DFT results

## ScCuSrS3 (Cmcm)
HSE results
calculated band gap: 1.89 eV
expt.: band gap = 2.24 eV (powder, diffuse reflectance)